Computed values

Q: What does HSE06 give for CaLaIrCu (space group Amm2, no. 38)?
A: The minimum optical phonon frequency ω$_{min}$ at the Γ point (imaginary modes negative) is 78.91 cm-1.

Q: What does MACE-MPA-0+D3(BJ) (machine-learned potential) give for Sc$_4$MoWN$_8$ (space group F222, no. 22)?
A: The polycrystalline shear modulus in the Voigt-Reuss-Hill approximation is 42.83 GPa, the isotropic Young's modulus in the Voigt–Reuss–Hill (VRH) scheme is 116.6 GPa, the maximum zone-centre phonon frequency ω$_{max}$ of the modelled cell is 864.0 cm-1, the ΔH$_{mix}$ relative to Sc$_2$WN$_4$ (Fddd) and Sc$_2$MoN$_4$ (Fddd) is -3.092 meV per atom, the polycrystalline Poisson's ratio ν (Hill average) is 0.362 and the isotropic aggregate V$_P$ is 6.114 km/s.

Q: What does r²SCAN give for PbSn (space group R-3m)?
A: The average DOS within approximately ±0.2 eV of the Fermi level is 0.154 states/eV per atom.

Q: What does optB88-vdW give for In$_4$N$_2$PAs (space group I-42m, no. 121)?
A: The computed energy band gap is 0.00 eV.

Task: estimate the PBEsol result for Ca4Fe (space group Pm-3m).
Answer: minimum optical phonon frequency ω$_{min}$ at the Γ point (imaginary modes negative) 52.73 cm-1

Experimentally, unstrained ZnSe (zinc blende, F-43m) has a highest zone-centre phonon of 205 cm⁻¹ (powder, 300 K, Raman scattering).
Q: What does LDA give for rock-salt zinc selenide (+3% biaxial strain in the (001) plane) (remark: without LO-TO splitting)?
A: The highest phonon wavenumber at q = 0 (without LO–TO splitting) is 143 cm-1.

Q: What does rVV10 give for InAl$_2$Se$_3$ (space group C2/m, no. 12)?
A: The ΔH$_f$ is -0.62 eV/atom.

Q: What does PBEsol give for Li$_2$SrO$_2$ (space group P-3m1, no. 164)?
A: The minimum optical phonon frequency ω$_{min}$ at the Γ point (imaginary modes negative) is 194.1 cm-1, the ε$_∞$ (isotropic average) is 3.471, the isotropically averaged refractive index n(λ → ∞) is 1.863 and the optical anisotropy Δn (n$_e$ − n$_o$) is -0.036.

Q: What does r²SCAN give for Ta$_2$VRh (space group P4/mmm, no. 123)?
A: The average DOS within approximately ±0.2 eV of the Fermi level is 0.820 states/eV per atom, the Fermi-surface average of v$_F$ is 3.486 10⁵ m/s, the unscreened plasma energy averaged over polarisation directions is 4.696 eV, the in-plane Drude plasma frequency is 5.102 eV, the c-axis Drude plasma frequency is 3.752 eV and the bulk resistivity × MFP, directional mean is 9.489 10⁻¹⁶ Ω m².

Task: estimate the HSE06 result for InB4N5 (space group Imm2).
Answer: computed minimum direct energy gap 3.528 eV

Q: What does PBEsol give for TaPtGa (space group F-43m, no. 216) (+2% uniaxial strain along [110])?
A: The computed energy band gap is 0.91 eV.

Task: estimate the PET-MAD-S 1.6 (machine-learned potential) result for MgZn$_4$S$_5$ (space group I-4m2, no. 119).
Answer: minimum optical phonon frequency ω$_{min}$ at the Γ point (imaginary modes negative) 64.71 cm-1

Q: What does r²SCAN give for Li3RhO4 (space group Cmmm) (remark: not the ground state)?
A: The net magnetic moment μ is 0.25 Bohr magnetons per atom.

Q: What does GW (G0W0@r2SCAN) give for barium cyanamide (space group R-3m, no. 166) (-1% biaxial strain in the (0001) plane)?
A: The computed energy band gap is 4.73 eV.

Task: estimate the HISS result for Hf4TaW3Si4 (space group I-42m) (-2.25% biaxial strain in the (001) plane, other dimensions held).
Answer: computed energy band gap 0.00 eV

Q: What does LAK give for Ca$_3$Zn$_5$S$_5$Se$_3$ (space group P3m1, no. 156)?
A: The computed energy band gap is 2.03 eV.

Q: What does HSE06 give for LuCuSi (space group P6$_3$mc, no. 186)?
A: The elastic tensor component C$_{33}$ is 102.9 GPa, the elastic tensor component C$_{44}$ is 85.27 GPa, the polycrystalline Poisson's ratio ν (Hill average) is 0.220, the isotropic aggregate V$_P$ is 4.718 km/s, the polycrystalline shear wave velocity is 2.828 km/s and the Debye temperature Θ$_D$ from the average sound velocity is 358.9 K.

Q: What does r2SCAN+rVV10 give for Sc$_2$SnSb (space group R-3m, no. 166)?
A: The atomic volume is 25.1 Å^3/atom.

Task: estimate the r2SCAN+D3(BJ) result for InGaTe$_3$ (space group Cmc2$_1$, no. 36).
Answer: atomic volume 32.2 Å^3/atom

Task: estimate the r²SCAN result for CsCl-type PdAl.
Answer: atomic volume 14.2 Å^3/atom

Task: estimate the HSE06 result for NaIBr$_2$ (space group P6$_3$/mmc, no. 194).
Answer: electron effective mass m* 0.43 mₑ

Q: What does PET-OMAD-S (machine-learned potential) give for GaAl$_2$B$_2$N$_5$ (space group Imm2, no. 44) (at 8 GPa)?
A: The mean phonon thermal conductivity κ$_{ph}$ at a temperature of 300 K is 67.10 W/(m K) and the average lattice thermal conductivity of the isotopically pure crystal at 300 K is 70.55 W/(m K).

Q: What does HSE06 give for Na$_2$MgSiS$_4$ (space group I-42m, no. 121)?
A: The computed minimum direct energy gap is 4.574 eV.

Task: estimate the PBEsol result for W2Ru6Al3Ga (space group I4mm).
Answer: density ρ 11.37 g cm⁻³, average nearest-neighbour interatomic distance 2.596 Å, cell length a 4.241 Å, c-axis lattice parameter 18.27 Å, average distance between Al and its 14 nearest neighbours 2.769 Å and average distance between Ga and its 14 nearest neighbours 2.770 Å